| crystal | space group | case | theory | remark | formation energy [eV/atom] | observed |
|---|---|---|---|---|---|---|
| Zr4Zn6AlSn5 | Fmmm | - | SevenNet-l3i5 (machine-learned potential) | - | -0.3 | - |
| TaMo3Se8 | Pm | - | r²SCAN+D3(BJ) | - | -0.8 | - |
| LiMgBN2 | No. 119 | - | DFT (PBEsol) | - | -0.9 | - |
| LaRu2NiGa4 | R-3m | - | r2SCAN meta-GGA | - | -0.5 | - |
| Mg3Zn2Cd4Se9 | No. 8 | - | PET-MAD-S 1.6 (machine-learned potential) | - | -1.0 | - |
| InSb2Te4 | No. 166 | - | MS-PBEl | doubtful: it includes the strain energy of another functional's geometry | -0.1 | - |
| Mg2NiS4 | Imma | - | MS2 | doubtful: it includes the strain energy of another functional's geometry | -0.9 | - |
| MgNi2Al | No. 225 | - | DFT (PBEsol) | - | -0.4 | - |
| Ta4NbSe4 | No. 87 | - | PET-MAD-S 1.6 (machine-learned potential) | - | -0.6 | - |
| MgIn3Ga2O8 | No. 44 | - | DFT (PBEsol) | - | -1.8 | - |
| Au4In3Sn3 | No. 156 | - | BEEF-vdW | - | -0.1 | - |
| LiAgCuTaTe4 | No. 16 | - | vdW-DF-cx | - | -0.2 | - |
| ScS | No. 194 | - | BEEF-vdW | doubtful: it includes the strain energy of another functional's geometry | -1.9 | ScS (Fm-3m): formation enthalpy = -413 kJ/mol (powder, 298 K, mass-loss Knudsen effusion) |
| ScSbS2 | No. 15 | - | HSE06 hybrid DFT | - | -1.3 | - |
| Ba2NiPtO6 | No. 156 | - | optB88-vdW | doubtful: it includes the strain energy of another functional's geometry | -1.9 | - |
| Pt3S2Te3Se | - | nanosheet | DFT-LDA | doubtful: it includes the strain energy of another functional's geometry | -0.3 | - |
| Ru2IrRhCo5Pt | No. 8 | - | MACE-MPA-0 (machine-learned potential) | - | 0.1 | - |
| Pt2ZnAu | No. 15 | - | SG4 | - | -0.2 | - |
| Pd5AuIn6 | P2/m | - | r2SCAN meta-GGA | doubtful: it includes the strain energy of another functional's geometry | -0.5 | - |
| In6Ga2As4Sb3P | No. 42 | - | DFT (PBEsol) | - | -0.1 | - |
| Hf4TiV2N7 | No. 160 | - | SCAN+rVV10 | not the ground state; doubtful: it includes the strain energy of another functional's geometry | -1.8 | - |
| Sc2Rh3Ga | No. 164 | - | DFT (PBEsol) | - | -1.0 | - |
| LaPdGa2Si | No. 44 | - | r²SCAN+SOC | - | -0.8 | - |
| InNbO3 | No. 148 | nanosheet, 1L | mBEEF | doubtful: it includes the strain energy of another functional's geometry | -2.3 | - |
| CdPbO3 | No. 148 | - | HSE06 hybrid DFT | - | -0.9 | - |
| Sb2STe2 | No. 6 | - | DFT-LDA | doubtful: it includes the strain energy of another functional's geometry | -0.2 | - |
| In3Ga3P2As4 | C222 | - | r2SCAN meta-GGA | - | -0.4 | - |
| Cu2AgTaSSe3 | No. 8 | - | DFT (PBEsol) | - | -0.5 | - |
| Pd8Zn2As | No. 71 | - | DFT (PBEsol) | - | -0.3 | - |
| Y2Pd2Au | P4/mbm | - | DFT-LDA | doubtful: it includes the strain energy of another functional's geometry | -0.9 | - |
| Mn5Te6 | No. 148 | - | DFT (PBEsol) | - | -0.1 | - |
| TaIr2Ga | No. 139 | - | HSE06 hybrid DFT | doubtful: it includes the strain energy of another functional's geometry | -0.8 | - |